First-principles data

Calculations on the K2PtH4 (100) surface (I4/mmm) (thickness t = 14.2 Å) with LDA yield an ionization energy of 4.96 eV.
Calculations on the Ca2N (11-20) surface (R-3m) (thickness t = 8.9 Å) with optB86b-vdW yield a work function of 2.56 eV. When Ca2N (R-3m) is measured, the work function is 3.5 eV (photoemission).
With PBEsol, we obtain for the Ni2MnGa (100) surface (I4/mmm) (thickness t = 5.6 Å) a surface energy of 2.10 J/m2.
With PBE, we obtain for the In2AlAs3 (100) surface (I-4m2) (thickness t = 8.5 Å) a surface energy of 0.52 J/m2.
Calculations on the Cd3SeTe2 (010) surface (Imm2) (thickness t = 13.5 Å) with r2SCAN yield a mean distance to the nearest neighbour of 2.705 Å, a distance between the film's outermost nuclei of 11.80 Å and a shortest distance between two atoms of 2.618 Å.
With LDA, we obtain for chalcopyrite AgAlSe2 a calculated smallest direct gap of 0.939 eV. Measurements on it find a band gap of 2.55 eV.
With HSE06@PBE, we obtain for a neutral missing selenium atom (site 1 of 3) in ordered SnS1.25Se0.75 (Pm) (24-site supercell) a calculated widest gap near the Fermi level of 0.726 eV and a calculated gap between filled and empty levels of 0.726 eV. In experiments on undoped SnS1.25Se0.75 (alloy, P-3m1), the optical gap is 1.71 eV (300 K, piezoreflectance).
With r2SCAN, we obtain for a neutral missing carbon atom in calcite-type MnCO3 (40-site supercell) a net spin moment of the cell of 2 μB and a largest spin moment on one atom of 4.567 μB.
With optB88-vdW, we obtain for a free-standing 2D crystal of ZrTiHf4S12 an energy of mixing from ZrHf2S6 and TiHf2S6 as such sheets of 2.424 meV/atom.
With HSE06@PBE, we obtain for ordered GaSe0.5S0.5 (Pmn21) a calculated band gap of 1.98 eV.
Calculations on the ordered Cd0.5Zn0.5Se (010) surface (Cm) (thickness t = 6.2 Å) with PET-OMAD-S+D3(BJ) (machine-learned potential) yield a surface energy of 0.57 J/m2.
Calculations on the alpha-GeTe (11-20) surface (thickness t = 8.3 Å) with BLYP yield a calculated band gap of 0.61 eV. In the lab, bulk GeTe (R3m) shows an optical gap of 0.8 eV (crystalline, approximate absorption edge, probably Burstein-shifted above the true gap).